Simulation summary

| compound | symmetry | case | lab value | theory | remark | result |
|---|---|---|---|---|---|---|
| Al$_3$Co$_3$TaTi | P-4m2 | neutral point defect Ti$_{Al}$ (next to 4 Al, 4 Co and 4 Ta), 32 atoms/cell | - | PBEsol | doubtful | total spin magnetic moment of the cell 1.665 μ_B; largest local magnetic moment (spin contribution) 0.589 μ_B |
| TiZrSr$_2$O$_6$(1 0 0) surface | I4/m | slab thickness = 8.4 Å | - | B3LYP | - | theoretical band gap 4.81 eV |
| titanium(IV) sulfide (TiS$_2$) | - | neutral point defect v$_{Ti}$ in a sheet, 48 atoms/cell | - | PBEsol | doubtful: the moment doesn't fit the electron count, so bands are partly filled on this k-mesh | total spin magnetic moment of the cell 1.5 μ_B; largest local magnetic moment (spin contribution) 0.132 μ_B |
| Zr$_2$CuSb$_3$ | P-4m2 | - | volume 22.51 Å³/atom (diffraction) | PBEsol | - | cell volume per atom 21.4 Å³/atom |
| TaTiSi$_2$(1 0 0) surface | Immm | slab thickness = 3.6 Å | - | WC | doubtful | electronic DOS in a window of about ±0.2 eV centered on the Fermi energy 0.976 states/eV per atom |
| MoNiSi | F-43m | (110) surface, 5.9 Å film | - | PBE | - | WF 4.43 eV |
| AlGa$_4$P$_4$As(11-20) surface | R3m | slab thickness = 7.8 Å | - | SevenNet-l3i5 (machine-learned potential) | - | γ$_{surf}$ 0.70 J/m² |
| Rh$_3$MoZr$_2$ | R-3m | neutral point defect v$_{Rh}$, 24 atoms/cell | - | PBE | - | average outward breathing displacement of the defect's nearest neighbours -0.031 Å; maximum host-atom displacement Δr$_{max}$ 0.122 Å |
| GaB$_2$Al$_3$N$_6$ | P31m | - | - | PET-MAD-S 1.6 (machine-learned potential) | - | cell volume per atom 8.9 Å³/atom |
| NbS2Cl2 | C2/m | neutral Nb vacancy, 30-atom cell | - | PBE+D3(BJ) | - | largest local magnetic moment (spin contribution) 0.166 μ_B |
| ordered Ta$_{0.5}$Nb$_{0.5}$P(0 1 0) surface | Pc | slab thickness = 14.1 Å | - | optB88-vdW | - | ionization potential 3.95 eV |
| ordered AlP$_{0.5}$As$_{0.5}$(11-20) surface | R3m | slab thickness = 4.0 Å | - | PBE | - | mean NN distance 2.348 Å; vertical distance between the film's topmost and bottommost nuclei 2.590 Å; minimum distance between any two atoms 2.301 Å |
| barium zincate (BaZnO$_2$) | P3$_1$21 | (10-10) facet, slab thickness = 17.0 Å | - | vdW-DF-C09 | doubtful: it includes the strain energy of another functional's geometry | γ$_{surf}$ 1.28 J/m² |
| MgZnO2 | P3m1 | Fe substituting for Zn (site 1 of 2), 1 in 8 | - | PBEsol | - | ΔE$_{sub}$ 1.57 eV |
| Hf$_5$Si$_3$ | P6$_3$/mcm | neutral point defect v$_{Hf}$ (15-fold site), 32 atoms/cell | - | PBE | - | average outward breathing displacement of the defect's nearest neighbours 0.004 Å; maximum host-atom displacement Δr$_{max}$ 0.087 Å |
| MoW$_2$SnS$_8$ | P3m1 | neutral point defect v$_{S}$ (site 6 of 8), 36 atoms/cell | - | PBE+D3(BJ) | - | average outward breathing displacement of the defect's nearest neighbours 0.027 Å; maximum host-atom displacement Δr$_{max}$ 0.112 Å |
| Al$_2$CuRh(1 1 0) surface | P4/mmm | slab thickness = 4.2 Å | - | PBE | - | WF 4.72 eV |
| ordered Sc$_{0.5}$Al$_{0.5}$N | R-3m | neutral point defect O$_{i}$, supercell size: 28 atoms, reference: pure elements | - | PBEsol | - | ΔE$_f$ 1.02 eV |
| Ti$_3$NbO$_8$ | Pmm2 | point defect Bi$_{Ti}$ (site 1 of 3), 1/6 substitution | - | r2SCAN | - | ΔE$_{sub}$ 5.24 eV |
| 2H-tin(IV) sulfide | - | - | a = 3.639, c = 5.868 Å (berndtite C6) | PBE+D3(BJ) | - | cell length a 3.667 Å; c-axis lattice parameter 5.800 Å |
| CdLi$_3$ | Fm-3m | - | - | PBEsol+D3 | - | electronic DOS in a window of about ±0.2 eV centered on the Fermi energy 0.442 states/eV per atom; average Fermi velocity 7.863 10⁵ m/s |
| SnZrBa$_2$O$_6$ | Fm-3m | - | BaZr0.5Sn0.5O3 (alloy, Pm-3m): band gap 4.2 eV (UV-vis diffuse reflectance at room temperature) | AM05 | - | theoretical maximum gap around the Fermi energy 4.097 eV; theoretical energy separation between the highest filled and lowest empty states 4.097 eV |
| cubic K3Sb | Fm-3m | (110) surface, 11.9 Å film | K3Sb (cubic, Fm-3m): electron affinity 0.9 eV (p-type photocathode) | PW91 | - | electron affinity 2.25 eV |
| InGa$_2$SbBi$_2$ | P3m1 | point defect Pb$_{Ga}$ (next to 4 Bi), 1/8 substitution | - | r2SCAN | - | electronic DOS in a window of about ±0.4 eV centered on the Fermi energy 0.142 states/eV per atom |
| NaCrN2 | I-42d | neutral Na vacancy, 32-atom cell | - | r2SCAN | - | electronic DOS in a window of about ±0.4 eV centered on the Fermi energy 0.250 states/eV per atom; spin polarization ratio near the Fermi energy 92.52 %; total spin magnetic moment of the cell 6.998 μ_B; largest local magnetic moment (spin contribution) 1.202 μ_B |
| Na2SnWO6 | R-3 | - | - | HSE06@PBE | - | theoretical maximum gap around the Fermi energy 4.665 eV; theoretical energy separation between the highest filled and lowest empty states 4.665 eV |
| Ni$_2$AsBi | P-6m2 | - | - | PET-OMat-S (machine-learned potential) | - | formation energy -0.08 eV atom⁻¹ |
| wurtzite gallium(III) arsenide(11-20) surface | - | slab thickness = 12.0 Å | GaAs (F-43m): surface energy 0.73 J/m² (single crystal, (110) face, indentation bend fracture) | PET-OMAD-S (machine-learned potential) | - | γ$_{surf}$ 0.59 J/m² |
| MgH4ZnO4 | - | neutral O vacancy (3-fold site) in a sheet, 20-atom cell | - | rSCAN | doubtful | ionization potential 3.99 eV |
| ordered Hf$_{0.5}$Zr$_{0.5}$H$_2$ | Imma | point defect Ta$_{Zr}$ (site 2 of 2), 1/4 substitution | - | PBE | doubtful: it includes the strain energy of another functional's geometry | ΔE$_{sub}$ 1.64 eV |
| TaW2 | Fmmm | (001) surface, 20.3 Å film | - | rev-vdW-DF2 | - | WF 5.01 eV |
| ordered Ge$_{0.375}$Si$_{0.625}$ | P1 | point defect Al$_{Ge}$ (site 1 of 3), 1/12 substitution | - | RPBE | doubtful: it includes the strain energy of another functional's geometry | ΔE$_{sub}$ 0.58 eV |